DFT results

PBEsol gives FeCo3 (space group Pm-3m) a density of states within about 0.2 eV of the Fermi level of 1.115 states/eV per atom, a mean Fermi velocity of 3.159 10⁵ m/s, a spin polarisation near the Fermi level of -53.74 % and a largest spin moment on one atom of 2.520 μB.
vdW-DF-cx predicts that NbSbBr (space group P3m1) (-1% (0001) biaxial strain) has a density of states within about 0.2 eV of the Fermi level of 0.614 states/eV per atom, a mean Fermi velocity of 3.829 10⁵ m/s, an energy relative to the unstrained cell of 2.204 meV/atom and a mean in-plane stress, positive in tension of -1.738 GPa.
vdW-DF2 gives zirconium disilicide (ZrSi2) (space group Cmcm) (+0.5% (001) biaxial strain) a density of states within about 0.2 eV of the Fermi level of 0.291 states/eV per atom, an energy relative to the unstrained cell of 0.578 meV/atom and a mean in-plane stress, positive in tension of 0.976 GPa.
r2SCAN gives CoTiSi4 (space group Amm2) a density of states within about 0.2 eV of the Fermi level of 0.535 states/eV per atom.
rSCAN gives CuAsSe2 (space group P-4m2) a density of states within about 0.2 eV of the Fermi level of 0.342 states/eV per atom and a mean Fermi velocity of 4.355 10⁵ m/s.
Experiment gives FeAl (Pm-3m) an ordered moment of 0 μB (for Fe). RPBE predicts that B2 iron monoaluminide has a density of states within about 0.2 eV of the Fermi level of 1.153 states/eV per atom, a mean Fermi velocity of 2.939 10⁵ m/s, a spin polarisation near the Fermi level of -78.16 % and a largest spin moment on one atom of 0.770 μB.
PBE predicts that PtCd2 (space group Fm-3m) has a density of states within about 0.2 eV of the Fermi level of 0.312 states/eV per atom, a mean Fermi velocity of 10.54 10⁵ m/s, a shear modulus (Hill average) of 14.86 GPa, a Young's modulus (Hill average) of 42.02 GPa, an elastic constant C11 of 100.7 GPa and an elastic constant C12 of 71.07 GPa.
r2SCAN+rVV10 predicts that SnSi4C3Ge2 (space group R3m) has a density of states within about 0.2 eV of the Fermi level of 0.173 states/eV per atom.
PBE gives Zr3Co3Ge2Si (space group P-6) a density of states within about 0.2 eV of the Fermi level of 0.684 states/eV per atom, a spin polarisation near the Fermi level of 8.51 % and a largest spin moment on one atom of 0.246 μB.
MS2 predicts that BiSbSe3 (space group Immm) has a density of states within about 0.2 eV of the Fermi level of 0.445 states/eV per atom.
MS2 predicts that FeZr2B2 (space group P4/mbm) has a density of states within about 0.2 eV of the Fermi level of 0.186 states/eV per atom and a largest spin moment on one atom of 0.000 μB.
r2SCAN gives AgIn (space group P4/mmm) a density of states within about 0.2 eV of the Fermi level of 0.319 states/eV per atom and a mean Fermi velocity of 12.88 10⁵ m/s.